First-principles data

compound, symmetry, system, functional, result, expt.
orthorhombic lead zirconate, Amm2, -, r²SCAN, lattice constant a 4.138 Å; lattice constant b 5.896 Å; lattice constant c 6.023 Å; density 7.831 g/cm³; mean distance to the nearest neighbour 2.101 Å; shortest distance from Pb to its first shell of neighbours 2.354 Å, "a = 4.134, b = 5.89, c = 5.897 Å (diffraction, on the paper's own axes); PbZrO3 (Pbam): density 8.3 g/cm³"
tetragonal MnFePtNi₉ intermetallic, P4mm, biaxially strained by -0.8% in the (110) plane, PBEsol, lattice constant a 3.531 Å; lattice constant c 10.52 Å; density 10.56 g/cm³; mean distance to the nearest neighbour 2.458 Å; shortest distance from Fe to its first shell of neighbours 2.441 Å; longest distance from Fe to its first shell of neighbours 2.514 Å, -
Sc4Ga3BN8, Pm, at 3 GPa, PBE, lattice constant a 5.881 Å; lattice constant b 3.347 Å; lattice constant c 9.876 Å; density 4.372 g/cm³; mean distance to the nearest neighbour 1.892 Å; shortest distance from Ga to its first shell of neighbours 1.909 Å, -
tetragonal O₆TeW, P4/mmm, -, PBEsol, lattice constant a 5.359 Å; lattice constant c 3.795 Å; density 6.207 g/cm³; mean distance to the nearest neighbour 1.895 Å, -
Ge2SbGaTe5, P3m1, +1.5% biaxial strain in the (0001) plane, rev-vdW-DF2, lattice constant a 4.258 Å; lattice constant c 16.47 Å; density 6.259 g/cm³; mean distance to the nearest neighbour 2.943 Å; shortest distance from Sb to its first shell of neighbours 3.014 Å; longest distance from Sb to its first shell of neighbours 3.202 Å, -
WMoS3Se, P3m1, -1.2% biaxial strain in the (0001) plane, r2SCAN+D3(BJ), lattice constant a 3.161 Å; lattice constant c 12.60 Å; density 6.931 g/cm³; mean distance to the nearest neighbour 2.416 Å; shortest distance from S to its first shell of neighbours 2.390 Å; longest distance from S to its first shell of neighbours 2.404 Å, -
BaSrTi2O6, P4/mmm, -1.5% uniaxial strain along [001], PBE, lattice constant a 4.004 Å; lattice constant c 7.853 Å; density 5.497 g/cm³; mean distance to the nearest neighbour 2.137 Å; shortest distance from Sr to its first shell of neighbours 2.757 Å; longest distance from Sr to its first shell of neighbours 2.831 Å, -
Li2TiO3, C2/c, -, PBE, lattice constant a 5.224 Å; lattice constant b 8.634 Å; lattice constant c 5.090 Å; density 3.435 g/cm³; mean distance to the nearest neighbour 1.999 Å; β of the conventional cell 112.4 °, "Li2TiO3 (β, C2/c): density 3.412 g/cm³ (ceramic, biphasic sample, nominal 50 mol% Li2TiO3 in Li4SiO4, XRD Rietveld refinement)"
rhombohedral chromium(III) fluoride, R3̄c, biaxially strained by +1.2% in the (0001) plane, PBEsol, lattice constant a 4.993 Å; lattice constant c 13.10 Å; density 3.838 g/cm³; mean distance to the nearest neighbour 1.907 Å; shortest distance from F to its first shell of neighbours 1.907 Å; longest distance from F to its first shell of neighbours 1.907 Å, "unstrained CrF3 (R-3c): density 3.8 g/cm³ (288 to 298 K); unstrained CrF3 (trigonal, R-3c): a = 4.98, c = 13.22 Å"
MgCdGa2Al2O8, Imm2, +2% uniaxial strain along [100], r²SCAN, lattice constant a 5.975 Å; lattice constant b 5.983 Å; lattice constant c 8.288 Å; density 5.136 g/cm³; mean distance to the nearest neighbour 1.954 Å; shortest distance from O to its first shell of neighbours 1.895 Å, -
InHF2, P4/mmm, -1.5% biaxial strain in the (001) plane, PBE, lattice constant a 4.190 Å; lattice constant c 3.722 Å; density 3.908 g/cm³; mean distance to the nearest neighbour 1.978 Å; shortest distance from F to its first shell of neighbours 2.095 Å; longest distance from F to its first shell of neighbours 2.095 Å, -
CaLa2TiO6, P21/c, -1.5% uniaxial strain along [010], PBEsol, lattice constant a 5.673 Å; lattice constant b 5.765 Å; lattice constant c 9.863 Å; density 5.774 g/cm³; mean distance to the nearest neighbour 2.076 Å; shortest distance from La to its first shell of neighbours 2.361 Å, -
rhombohedral AgAlSSe, R3m, biaxially strained by +1.5% in the (0001) plane, PBE, lattice constant a 4.147 Å; lattice constant c 19.78 Å; density 4.157 g/cm³; mean distance to the nearest neighbour 2.349 Å; shortest distance from S to its first shell of neighbours 2.169 Å; longest distance from S to its first shell of neighbours 2.169 Å, -
orthorhombic ordered Sn₀.₇₅Ge₀.₂₅O₂, Pmmm, biaxially strained by -1% in the (001) plane, PBEsol, lattice constant a 3.111 Å; lattice constant b 6.542 Å; lattice constant c 6.695 Å; density 6.786 g/cm³; mean distance to the nearest neighbour 1.983 Å; shortest distance from Ge to its first shell of neighbours 1.914 Å, -
hexagonal CaGa₂ intermetallic, P6₃/mmc, under 2 GPa pressure, PBE, lattice constant a 4.474 Å; lattice constant c 7.240 Å; density 4.750 g/cm³; mean distance to the nearest neighbour 2.768 Å; shortest distance from Ca to its first shell of neighbours 2.983 Å; longest distance from Ca to its first shell of neighbours 3.620 Å, "CaGa2 (P63/mmc) at ambient pressure: a = 4.471, c = 7.392 Å (Guinier powder XRD)"
tetragonal barium strontium hafnium oxide BaSrHf₂O₆, P4/mmm, -, PBEsol, lattice constant a 4.125 Å; lattice constant c 8.249 Å; density 8.020 g/cm³; mean distance to the nearest neighbour 2.224 Å, -
Ga7AlAs8, Cm, -, PBE, lattice constant a 14.12 Å; lattice constant b 8.151 Å; lattice constant c 7.058 Å; density 4.833 g/cm³; mean distance to the nearest neighbour 2.493 Å; β of the conventional cell 109.5 °, -
orthorhombic Ti₃Al₅ intermetallic, Pmmm, -, r²SCAN, lattice constant a 3.901 Å; lattice constant b 4.020 Å; lattice constant c 8.070 Å; density 3.654 g/cm³; mean distance to the nearest neighbour 2.752 Å; shortest distance from Ti to its first shell of neighbours 2.721 Å, -
tetragonal digallium pentatelluride, I4/m, -, PBEsol, lattice constant a 7.875 Å; lattice constant c 6.813 Å; density 6.110 g/cm³; mean distance to the nearest neighbour 2.704 Å, "a = 7.913, c = 6.848 Å (X-ray diffraction), density 5.85 g/cm³ (tetragonal, single crystal, directly measured density)"
tetragonal lead tin mercury telluride Pb₂SnHgTe₄, P4/mmm, biaxially strained by +3% in the (110) plane, PBEsol, lattice constant a 4.488 Å; lattice constant c 13.09 Å; density 7.842 g/cm³; mean distance to the nearest neighbour 3.114 Å; shortest distance from Hg to its first shell of neighbours 3.113 Å; longest distance from Hg to its first shell of neighbours 3.374 Å, -
In7P5As2, R3m, +1% biaxial strain in the (0001) plane, PBE, lattice constant a 4.303 Å; lattice constant c 72.64 Å; density 4.740 g/cm³; mean distance to the nearest neighbour 2.602 Å; shortest distance from As to its first shell of neighbours 2.653 Å; longest distance from As to its first shell of neighbours 2.676 Å, -
tetragonal AuCs₂I₆P, P4/mmm, -, r²SCAN, lattice constant a 5.668 Å; lattice constant c 12.14 Å; density 5.345 g/cm³; mean distance to the nearest neighbour 3.062 Å, -
tetragonal Se₃Te, P4/mmm, -, r²SCAN, lattice constant a 5.786 Å; lattice constant c 2.971 Å; density 6.087 g/cm³; mean distance to the nearest neighbour 2.893 Å; shortest distance from Se to its first shell of neighbours 2.893 Å; longest distance from Se to its first shell of neighbours 2.971 Å, -
orthorhombic titanium tin sulfide TiSnS₄, Imma, +0.5% uniaxial strain parallel to [010], PBE, lattice constant a 6.980 Å; lattice constant b 7.472 Å; lattice constant c 10.36 Å; density 3.625 g/cm³; mean distance to the nearest neighbour 2.482 Å; shortest distance from Ti to its first shell of neighbours 2.443 Å, -